Simulation summary

* ordered In$_{0.5}$Ga$_{0.5}$MnO$_{3}$ (R3): HISS (remark: doubtful) calculated widest gap near the Fermi level 1.948 eV
* LaGa2Al4 (Cmmm), (100) surface, 4.2 Å film: r²SCAN+SOC work function 4.04 eV
* Mg$_{5}$Sc$_{4}$ (I4/mmm), neutral V$_\text{Mg}$ defect (next to 6 Mg and 6 Sc), 27-atom cell, Sc-rich: r²SCAN formation energy 1.50 eV
* Ba$_{2}$CdSe$_{3}$ (Pnma), Ga$_\text{Cd}$ defect, 1 in 8: r²SCAN+rVV10 calculated widest gap near the Fermi level 1.548 eV, calculated gap between filled and empty levels 0.000 eV
* AgRhGeS$_{4}$ (Imma), As$_\text{S}$ defect (next to 1 Ag, 1 Ge and 2 Rh), 1 in 16: r²SCAN (remark: doubtful: the moment doesn't fit the electron count, so bands are partly filled on this k-mesh) net spin moment of the cell 0.554 μB, largest spin moment on one atom 0.098 μB
* InBiO4 (P2/c), neutral In-on-Bi antisite, 24-atom cell: HSE06 calculated widest gap near the Fermi level 1.614 eV, calculated gap between filled and empty levels 1.614 eV, net spin moment of the cell 2 μB, largest spin moment on one atom 0.842 μB
* UAuCu$_{4}$ (F$\bar{4}$3m), Zn$_\text{Cu}$ defect, 25% Zn: HSE06 (remark: not the ground state) density of states within about 0.4 eV of the Fermi level 0.201 states/eV per atom, spin polarisation near the Fermi level 82.63 %, net spin moment of the cell 2 μB, largest spin moment on one atom 1.946 μB
* Cs$_{3}$Y$_{3}$Zn$_{3}$BiSe$_{8}$ (P1), close pair: PET-MAD-S 1.6 (machine-learned potential) interaction energy of the pair (negative for attraction) -0.849 eV
* B$_{6}$PAs$_{3}$Sb$_{2}$ (P3m1), neutral V$_\text{P}$ defect, 48-atom cell: PBEsol+SOC (remark: doubtful: the cell, or its vacuum, may be too small for this result) largest spin moment on one atom 0.313 μB
* InGa$_{6}$AsSb$_{6}$ (P1): r²SCAN lattice constant a 4.335 Å, lattice constant b 4.336 Å, lattice constant c 24.94 Å
* Ca$_{2}$PdCu$_{4}$Ge$_{3}$ (P$\bar{4}$m2), neutral Ge$_\text{i}$ defect, 30-atom cell: mBEEF density of states within about 0.4 eV of the Fermi level 0.364 states/eV per atom
* HfNiSi2 (P4/nmm), Au substituting for Ni, 1 in 8: HSE06 density of states within about 0.4 eV of the Fermi level 0.442 states/eV per atom
* CaRhBi (Pnma), (001) surface, 15.9 Å film: PET-OMAD-S (machine-learned potential) surface energy 0.91 J/m²
* Pb$_{4}$SnS$_{5}$ (C2/m): r²SCAN0 calculated widest gap near the Fermi level 1.351 eV, calculated gap between filled and empty levels 1.351 eV [experiment: Pb0.8Sn0.2S (alloy, Pnma): band gap = 1.22 eV (295 K, diffuse reflectance)]
* YRh$_{2}$GaSi (P4/nmm), (100) surface, 4.1 Å film: PBEsol calculated band gap 0.00 eV
* Ca$_{6}$TiO$_{8}$ (Fm$\bar{3}$m), N$_\text{O}$ defect (5-fold site), 12.5% N: PBEsol (remark: doubtful: two programs disagree under PBEsol) largest spin moment on one atom 0.468 μB
* Ti$_{4}$Ta$_{2}$C$_{5}$ (C2/m), (110) surface, 8.8 Å film: r²SCAN work function 3.01 eV
* NiTa$_{2}$Se$_{6}$ (C2/m), free-standing 2D crystal, 2 layers: PBEsol density of states within about 0.2 eV of the Fermi level 0.217 states/eV per atom
* Nb$_{3}$WMn$_{8}$ (P3m1), Cu$_\text{Mn}$ defect (site 2 of 4), 1 in 24: PBEsol density of states within about 0.4 eV of the Fermi level 1.326 states/eV per atom
* W$_{2}$RuIr$_{4}$Cu (P3m1), (11$\bar{2}$0) surface, 6.8 Å film: r²SCAN mean distance to the nearest neighbour 2.573 Å, distance between the film's outermost nuclei 5.451 Å, shortest distance between two atoms 2.470 Å
* CaMgPt2Al2 (P-3m1), (10-10) surface, 7.6 Å film: MACE-MPA-0 (machine-learned potential) surface energy 1.42 J/m²
* ScPd$_{2}$Cu (I4/mmm), (100) surface, 6.0 Å film: PBEsol work function 4.12 eV
* Sb$_{3}$AsS$_{6}$, Se$_\text{S}$ defect (site 4 of 6) in a sheet, 1 in 18: HISS (remark: doubtful: it relaxed to a cell whose proportions differ from the given one's by over 8%) ionization potential 6.34 eV
* TlMo$_{2}$O$_{2}$Cl$_{7}$ (P$\bar{1}$), neutral V$_\text{O}$ defect (site 1 of 2), 24-atom cell: r²SCAN calculated gap between filled and empty levels 0.793 eV